{"compound": "LuCsO₂", "space_group": "R3̄m", "method": "MACE-MPA-0 (machine-learned potential)", "bulk modulus B0 [GPa]": 89}
{"compound": "Ba₄AsI₅", "space_group": "Immm", "method": "SOGGA", "bulk modulus B0 [GPa]": 17}
{"compound": "Pd₃Co", "space_group": "P6₃/mmc", "method": "r2SCAN meta-GGA", "bulk modulus B0 [GPa]": 178}
{"compound": "LaPt3Ge", "space_group": "P4mm", "method": "r2SCAN meta-GGA", "bulk modulus B0 [GPa]": 139}
{"compound": "alpha-AgGaO2", "space_group": "R-3m", "method": "r2SCAN meta-GGA", "bulk modulus B0 [GPa]": 161, "experiment": "bulk modulus = 172 GPa (delafossite, powder, high-pressure X-ray diffraction)"}
{"compound": "Ca2PdAu3Cd2", "space_group": "P3m1", "method": "GGA-PBEsol", "bulk modulus B0 [GPa]": 81}
{"compound": "Cu₄Y₂Sb₅", "space_group": "I4/mmm", "method": "GGA-PBEsol", "bulk modulus B0 [GPa]": 82}
{"compound": "HfTi₃O", "space_group": "Pm3̄m", "method": "HSE06 hybrid DFT", "bulk modulus B0 [GPa]": 154}
{"compound": "Ga₄Cu₃NiCa₂", "space_group": "P4̄m2", "method": "MACE-MPA-0 (machine-learned potential)", "bulk modulus B0 [GPa]": 63}
{"compound": "AgNi₃Ti₈", "space_group": "P4/mmm", "method": "GGA-PBEsol", "bulk modulus B0 [GPa]": 146}
{"compound": "PdCoCu4", "space_group": "Pmmm", "method": "SevenNet-l3i5 (machine-learned potential)", "bulk modulus B0 [GPa]": 194}
{"compound": "Fe3Si", "space_group": "Fm-3m", "method": "GGA-PBEsol", "bulk modulus B0 [GPa]": 227}